Compound	Space group	System	experimental value	Functional	Remark	Result
C10H22MnN4O16P4	P-1	under 7.5 GPa pressure	-	r2SCAN+rVV10	-	magnetic moment 0.09 μB per atom
silver bismuth oxide AgBi3O6	P2/m	-	-	MGGAC	doubtful	hole mass (harmonic mean over directions) 2.982 m_e
YPd2Sn2 intermetallic	P4/nmm	-	-	PET-OMat-S (machine-learned potential)	-	bulk modulus 93 GPa
Fe8Al intermetallic	I4/mmm	-	-	PBEsol	-	lattice constant a 8.424 Å; lattice constant c 2.803 Å; density 7.911 g/cm³; mean distance to the nearest neighbour 2.395 Å
Sn3Ge4Si3	Imm2	-	-	SevenNet-0 (machine-learned potential)	-	elastic Debye temperature 204.7 K
ScHfCoZn intermetallic	P4mm	opposite spins on successive (001) layers	-	TASK	doubtful	largest spin moment on one atom 1.339 μB
selenium trioxide	Cmcm	-	-	HSE06+D3	-	calculated smallest direct gap 4.269 eV
magnesium scandium tin oxide MgSc2SnO	P4/mmm	-	-	mBEEF	-	density of states within about 0.2 eV of the Fermi level 0.580 states/eV per atom
TiCo5	F-43m	-	-	r2SCAN	doubtful	density 8.030 g/cm³; mean distance to the nearest neighbour 2.452 Å; lattice constant a 6.568 Å; mean distance from the Ti site to its 16 nearest neighbours 2.754 Å
Rh7Sn3 intermetallic	C2/m	under 9 GPa pressure	-	revTPSS	-	density of states within about 0.2 eV of the Fermi level 0.574 states/eV per atom
W2Ir3Co3 intermetallic	P-6m2	-	-	r2SCAN	doubtful: it includes the strain energy of another functional's geometry	formation energy -0.15 eV per atom
Ti2VW3	P4/mmm	-	-	rVV10	-	density of states within about 0.2 eV of the Fermi level 1.397 states/eV per atom
calcium hafnium manganese oxide Ca3HfMn2O9	P-3m1	-	-	r2SCAN	-	hole mass (harmonic mean over directions) 1.270 m_e; largest spin moment on one atom 2.710 μB
V2RhCo intermetallic	P4/mmm	-	-	HSE06	-	density of states within about 0.2 eV of the Fermi level 0.814 states/eV per atom; mean Fermi velocity 4.518 10⁵ m/s
GeBiSbTe4	-	two-dimensional structure	-	PET-OMat-S (machine-learned potential)	-	formation energy -0.13 eV per atom
tantalum yttrium sulfide Ta3Y2S6	R32	-	-	PET-MAD-S 1.6 (machine-learned potential)	-	lowest optical phonon at the zone centre (negative if imaginary) 124.5 cm⁻¹
germanium diselenide	I-42d	-1.5% biaxial strain parallel to (110), zero out-of-plane strain	-	MACE-MPA-0 (machine-learned potential)	-	energy relative to the unstrained cell 1.868 meV/atom; mean in-plane stress, positive in tension -0.720 GPa
potassium fluorozirconate	P-62m	-	-	PET-OMat-S (machine-learned potential)	-	shear modulus (Hill average) 23.66 GPa; Young's modulus (Hill average) 61.17 GPa; elastic constant C11 83.83 GPa; elastic constant C12 38.21 GPa; elastic constant C13 20.05 GPa; elastic constant C33 118.9 GPa
calcium tungsten oxide CaW2O6	P-31m	-	-	HSE06	-	calculated band gap 0.00 eV
hafnium zirconium vanadium sulfide HfZrVS6	Cm	opposite spins on successive (001) layers	-	r2SCAN+D3(BJ)	-	volume 21.1 Å³ per atom
carbon dioxide	P4_2/mnm	-	CO2 (Pa-3): volume 14.82 Å³/atom (150 K, diffraction)	rev-vdW-DF2	-	volume 14.2 Å³ per atom
Nb2ZrSeTe5	P3m1	+1.2% biaxial strain in the (0001) plane	-	HSE06+D3(BJ)	-	density of states within about 0.2 eV of the Fermi level 0.454 states/eV per atom
indium manganese gallium chloride InMnGaCl6	P312	opposite spins on successive (10-11) layers	-	r2SCANh	-	calculated band gap 2.95 eV
copper silver selenide Cu5AgSe	P4/mmm	-	-	HSE06	-	formation energy 0.02 eV per atom
La3Zn2Hg4	C2/m	-	-	PBEsol	-	density 10.33 g/cm³; mean distance to the nearest neighbour 2.904 Å; lattice constant a 11.05 Å; lattice constant b 4.851 Å; lattice constant c 9.073 Å; β of the conventional cell 116.9 °
SrBi2S4	R-3m	on the lattice of CaBi2S4	-	r2SCAN+D4	-	calculated smallest direct gap 1.369 eV
indium monoselenide	P6_3/mmc	hexagonal wurtzite as starting point	InSe (phase not stated): density 5.55 g/cm³	r2SCAN+D3(BJ)	-	density 5.357 g/cm³; mean distance to the nearest neighbour 2.846 Å; lattice constant a 4.930 Å; lattice constant c 5.709 Å; shortest distance from In to another atom 2.846 Å
Ag2ZnSiSSe3	Cm	(001) plane strained biaxially by -1.2%	-	evGW0@r2SCAN	-	calculated band gap 2.00 eV
cadmium(II) bromide	-	two-dimensional structure	-	HSE06	-	calculated band gap 4.29 eV
SrTl2Se2O8	R-3m	-	-	HSE06	-	calculated smallest direct gap 5.678 eV; hole mass (harmonic mean over directions) 2.090 m_e
uranium osmium carbide U2OsC2	I4/mmm	(001) plane strained biaxially by +1.2%	-	PBEsol	-	lowest optical phonon at the zone centre (negative if imaginary) 91.76 cm⁻¹
magnesium copper oxide Mg3CuO4	Cmmm	-	-	PBEsol	-	calculated band gap 0.00 eV